DFT results

* orthorhombic Cs₂LiSbBr₆ in Amm2: hybrid DFT (HSE06) calculated Eg 0.93 eV
* monoclinic Rb₂AgAsO₄ in P2₁/m: DFT-PBEsol calculated Eg 1.41 eV
* tetragonal zircon BiVO₄: hybrid DFT (HSE06) calculated minimum direct energy gap 3.674 eV
* monoclinic Gd₃In₂Cu₅Se₈ in Cm: PBE+U largest on-site spin moment 6.870 μB
* L10 NiFe in P4/mmm, started as Cmmm: DFT-PBEsol E_f -0.05 eV/atom
* FeCr2O4 in Fd-3m, +2% biaxial strain in the (001) plane: MACE-MPA-0 (machine-learned potential) energy difference ΔE with respect to the unstrained lattice 5.307 meV per atom, mean in-plane stress σ∥ (positive = tensile) 3.915 GPa
* cubic RbCl in Fm-3m, on the lattice of KCl: DFT-PBEsol (remark: without LO-TO splitting) highest optical phonon frequency at Γ 156 cm^-1 [experiment: RbCl (Fm-3m): highest zone-centre phonon = 118 cm⁻¹ (film, far-infrared transmission)]
* Pb2ZrTiO6 in P4/mmm, at 3 GPa: DFT (LDA) volume per atom 12.6 Å^3/atom
* hexagonal NbAl₂ in P6₄22, at 4.5 GPa: MACE-MPA-0 (machine-learned potential) volume per atom 16.5 Å^3/atom
* monoclinic HfZrPtP in P2₁/m: MACE-MPA-0 (machine-learned potential) E_f -1.13 eV/atom
* AlBN2 in P-6m2: PBE+D3(BJ) calculated minimum direct energy gap 2.017 eV
* rhombohedral Cd₅SSe₄ in R3m, +1% biaxial strain in the (001) plane: DFT-PBEsol volume per atom 27.8 Å^3/atom
* trigonal CdSnP₂ in P3m1: DFT-PBEsol lattice parameter a 4.151 Å, c-axis length 6.795 Å, calculated density 4.800 g/cm^3, avg. NN distance rNN 2.503 Å, shortest Cd–neighbor distance in the first coordination shell 2.484 Å, longest Cd–neighbour distance in the first coordination sphere 2.632 Å [experiment: CdSnP2 (chalcopyrite, I-42d): density = 4.86 g/cm³ (from lattice constants)]
* trigonal Cu₂MgSiO₄ in P-3m1: SevenNet-0 (machine-learned potential) C11 171.3 GPa, C12 63.40 GPa, C13 97.21 GPa, C33 370.3 GPa, C44 -31.85 GPa
* MoP in P63/mmc, started as NiAs type: PET-MAD-S 1.6 (machine-learned potential) E_f -0.66 eV/atom
* tetragonal NiAg₃ in P4/mmm, -1.5% uniaxial strain along [110]: EAM (force field) frequency of the lowest Γ-point optical mode (negative values denote imaginary frequencies) 80.24 cm^-1